PET-MAD-S 1.6 (machine-learned potential) predicts that Ag₂CaSnS₄ (I4̄2m, No. 121) has an average volume per atom of 25.4 Å³/atom.
Experiment gives Cs2HfI6 (Fm-3m) a volume of 43.46 Å³/atom (diffraction). r²SCAN predicts that cesium hafnium iodide (Cs₂HfI₆) (Fm3̄m, No. 225) has an average volume per atom of 45.7 Å³/atom.
DFT-LDA gives SrInCuS3 (Cmcm) an average volume per atom of 19.5 Å³/atom.
r²SCAN predicts that AgInAu (Ima2) has an average volume per atom of 19.7 Å³/atom.
GGA-PBEsol gives Sc3NiCu2 (Cmmm) (-3% biaxial strain in the (001) plane) an average volume per atom of 15.6 Å³/atom.
r²SCAN predicts that GaAl₂N₃ (P6₃mc, No. 186) has an average volume per atom of 10.7 Å³/atom.
SevenNet-l3i5 (machine-learned potential) gives V₄NiPd (Cmmm, No. 65) (biaxial ε_∥ = -1.5%, (001) plane) an average volume per atom of 13.2 Å³/atom.
mBEEF predicts that InGa₄AlN₆ (P3m1, No. 156) has an average volume per atom of 11.9 Å³/atom.
vdW-DF-cx predicts that CoI₃ (R3̄, No. 148) (at p = 3 GPa) has an average volume per atom of 27.1 Å³/atom.
HISS predicts that LaAg₂GeSi (I4mm, No. 107) (biaxial ε_∥ = -1.2%, (001) plane) has an average volume per atom of 20.0 Å³/atom.
HSE predicts that Sr4Te3 (R-3m) has an average volume per atom of 41.2 Å³/atom.
r²SCAN gives Li2PbGeSe2S2 (Fmm2) an average volume per atom of 22.4 Å³/atom.
In the lab, InBi (P4/nmm) shows a volume of 29.88 Å³/atom (diffraction). r²SCAN gives wurtzite indium bismuthide an average volume per atom of 38.6 Å³/atom.
In experiments on KNbO3 (P4mm), the volume is 12.98 Å³/atom (diffraction). PET-OMat-S (machine-learned potential) gives rhombohedral KNbO3 (R3m) an average volume per atom of 13.7 Å³/atom.
PET-OMAD-S (machine-learned potential) gives Hg₂Be₂SSe₃ (P3m1, No. 156) an average volume per atom of 21.6 Å³/atom.
r²SCAN gives InSb₂ (P3̄m1, No. 164) an average volume per atom of 28.9 Å³/atom.